DFT (LDA) gives Hf2V3Pt in R-3m, no. 166 a density of states within about 0.2 eV of the Fermi level of 0.845 states/eV per atom.

DFT-PBEsol predicts that Zr2NiIn in P4/mmm, no. 123 (remark: doubtful) has a density of states within about 0.2 eV of the Fermi level of 1.021 states/eV per atom.

PET-OMat-S (machine-learned potential) predicts that GeSnSeTe in R-3m, no. 166 has a lowest optical phonon at the zone centre (negative if imaginary) of -78.80 cm⁻¹.

DFT-HSE06 predicts that IrCoGeSi in Pmn21, no. 31 (lattice parameters set to IrPdGeSi values) has a density of states within about 0.2 eV of the Fermi level of 0.451 states/eV per atom.

DFT-PBEsol predicts that Nb2CoPd3 in C2, no. 5 has a bulk modulus of 222 GPa.

DFT-HSE06 gives TaW4Nb in P-3m1, no. 164 a calculated band gap of 0.00 eV.

DFT-PBEsol gives BaPd2Sn in C2/m a volume of 25.1 Å³/atom.

SevenNet-l3i5 (machine-learned potential) predicts that SnGe3 in R-3m, no. 166 (uniaxial strain ε = +2% along [11-20]) has an energy relative to the unstrained cell of 1.635 meV/atom and a uniaxial stress, positive in tension of 0.997 GPa.

DFT (LDA) predicts that Cd4ZnSTe4 in R3m, no. 160 has a formation energy of -0.41 eV/atom.

WC gives AgCu in R-3m (on the lattice of PtCu) a density of states within about 0.2 eV of the Fermi level of 0.269 states/eV per atom, a mean Fermi velocity of 12.71 10⁵ m/s, a Drude plasma energy (mean over directions) of 9.242 eV, a Drude plasma energy (in the basal plane) of 9.288 eV, a Drude plasma energy (along c) of 9.149 eV and a resistivity times mean free path, ρλ (mean over directions) of 7.461 10⁻¹⁶ Ω m².

DD-r2SCANH predicts that LiAlSe2 in P-3m1, no. 164 has a calculated smallest direct gap of 3.793 eV. In the lab, LiAlSe2 (Pna21) shows a band gap of 3.6 eV (powder, optical band gap).

DFT-r2SCAN predicts that ScTe in P-6m2, no. 187 has an elastic constant C13 of 42.47 GPa, an elastic constant C33 of 163.7 GPa, an elastic constant C44 of 56.04 GPa, a Poisson's ratio (Hill average) of 0.228, a longitudinal speed of sound in a polycrystal of 4.769 km/s and a transverse speed of sound in a polycrystal of 2.832 km/s.

DFT-r2SCAN predicts that cinnabar-type HgO has a calculated band gap of 1.73 eV. When HgO (Pnma) is measured, the band gap is 2.21 eV (300 K).

DFT-HSE06 gives CsKHgSe2 in I-4m2, no. 119 a volume of 35.4 Å³/atom.

SevenNet-l3i5 (machine-learned potential) predicts that Cs2NiBr5 in I4mm, no. 107 (remark: without LO-TO splitting) has a highest zone-center phonon frequency of 213 cm-1.

r2SCAN+rVV10 gives Hg3Mn3Se4Te2 in P3m1 (remark: not the ground state) a volume of 29.1 Å³/atom.

DFT-r2SCAN gives SrMg7O8 in P3m1, no. 156 a mean electron effective mass of 0.36 m_e.

optB88-vdW predicts that Ni2B in I4/mcm, no. 140 ((001) in-plane biaxial strain of -1%) has a density of states within about 0.2 eV of the Fermi level of 0.579 states/eV per atom.

DFT-r2SCAN gives CaMo2O4 in I41/amd, no. 141 (uniaxial strain ε = +3.6% along [100]) a lowest optical phonon at the zone centre (negative if imaginary) of -166.8 cm⁻¹.

DFT-HSE06 predicts that Ti5Pt3 in Im-3m, no. 229 has a density of states within about 0.2 eV of the Fermi level of 0.649 states/eV per atom.

RS-DDH predicts that Ba4TeSe3 in R-3m has a calculated smallest direct gap of 3.193 eV.

r2SCAN+D3(BJ) gives Ba2SiF8 in C2/m, no. 12 a static dielectric constant of 6.4.

DFT (LDA) gives W2TaVC4 in R-3m, no. 166 a density of states within about 0.2 eV of the Fermi level of 0.487 states/eV per atom.

DFT-r2SCAN predicts that PtPd3Mn4 in I4/mmm, no. 139 has a density of states within about 0.4 eV of the Fermi level of 0.331 states/eV per atom and a largest spin moment on one atom of 4.210 μB.

PET-OMAD-S (machine-learned potential) gives BiCuO2 in P63/mmc, no. 194 a lowest optical phonon at the zone centre (negative if imaginary) of 16.16 cm⁻¹.

DFT-r2SCAN predicts that BiMoN3 in Pmc21, no. 26 has a volume of 14.3 Å³/atom.

DFT (LDA) predicts that W2SiP in P4mm, no. 99 (remark: without LO-TO splitting) has a highest zone-center phonon frequency of 384 cm-1.

LAK gives ZrCoNiSi2 in I-4m2 (-1% uniaxial strain along [001]) a density of states within about 0.2 eV of the Fermi level of 0.342 states/eV per atom, a spin polarisation near the Fermi level of 10.12 % and a largest spin moment on one atom of 1.186 μB.

DFT-PBEsol gives V3In in Pm-3n, no. 223 (lattice parameters set to Ta3In values) a net magnetic moment of 0.47 μB/atom.

DD-RSH-CAM gives MgCd3SeTe3 in Pmm2, no. 25 a calculated smallest direct gap of 2.093 eV.

SevenNet-0+D3(BJ) (machine-learned potential) gives CdI2-type SiS2 in P-3m1, no. 164 (remark: without LO-TO splitting) a highest zone-center phonon frequency of 537 cm-1. As measured, SiS2 (bulk chain structure of edge-sharing tetrahedra, Ibam) has a highest zone-centre phonon of 630 cm⁻¹ (Raman).

SevenNet-0 (machine-learned potential) gives NaTiFeBiO6 in R3, no. 146 (remark: doubtful: the cell and its end members may not have kept one structure) an energy of mixing from NaFe2BiO6 and NaTi2BiO6 in the R3 structure of 19.37 meV/atom.